{"formula": "alpha-CaF2", "case": "uniaxial strain ε = -1.5% along [111]", "measured": "unstrained CaF2 (fluorite, Fm-3m): highest zone-centre phonon 323 cm⁻¹ (single crystal, 300 K, Raman spectroscopy)", "xc": "r²SCAN", "remark": "without LO-TO splitting", "ω_max(Γ) [1/cm]": 337}
{"formula": "Sr2ScO3Cl", "sg": "P4/nmm", "case": "-1.5% uniaxial strain along [110]", "xc": "PBEsol", "remark": "without LO-TO splitting", "ω_max(Γ) [1/cm]": 646}